Simulation summary

Formula, Symmetry, System, Method, Result, experiment
NbWS₄, #160, -, r²SCAN+D3(BJ), atomic volume 18 Å^3/atom, -
CrSe (chromium monoselenide), #119, -, LDA, atomic volume 19 Å^3/atom, CrSe (P63/mmc): volume 17.69 Å³/atom (diffraction)
CdI2-type hafnium(IV) telluride, -, +1.2% shear strain between [11-20] and [0001], HSE06+D3(BJ), DOS within ~0.2 eV of E_F 0.085 states/eV per atom, -
CrRh₆Pt, #123, -, PBEsol+DMFT, largest screened d-shell local moment in the paramagnetic phase 0.960 Bohr magnetons; instantaneous d-shell moment (maximum over sites) 2.329 Bohr magnetons; quasiparticle mass renormalisation 1.359, -
MgHg₂STe₂, #156, -, SG4, enthalpy of formation -0.4 eV atom⁻¹, -
NbRuN, P4/nmm, -, PBEsol, min. optical phonon freq. at Γ (imag. as negative) 96.95 1/cm, -
TiAl₃ (titanium trialuminide), #225, -, AM05+SOC, DOS within ~0.2 eV of E_F 1.054 states/eV per atom, -
Sc₃Ag₃VTe₈, #166, at 3 GPa, PBEsol, calculated bandgap 0.0 eV, -
Sn2C5Si, Pmm2, -, PBEsol, DOS within ~0.2 eV of E_F 0.282 states/eV per atom, -
NaMg₂InSe₄, #40, -, PET-MAD-S 1.6+D3(BJ) (machine-learned potential), Voigt–Reuss–Hill shear modulus 12.27 GPa; VRH Young's modulus 33.44 GPa; maximum zone-centre vibrational frequency of the computational cell 324.7 1/cm; total energy with respect to the I-42m-ordered phase 17.87 meV/atom; ν_H 0.363; polycrystalline longitudinal elastic wave velocity v_l 3.892 km/s, -
chalcopyrite CuGaS2, I-42d, -2% uniaxial strain along [110], PBEsol, atomic volume 18 Å^3/atom, unstrained CuGaS2 (I-42d): volume 18.75 Å³/atom (diffraction)
VNi₂Si, #11, at 15 GPa, PBEsol, DOS within ~0.2 eV of E_F 0.659 states/eV per atom, -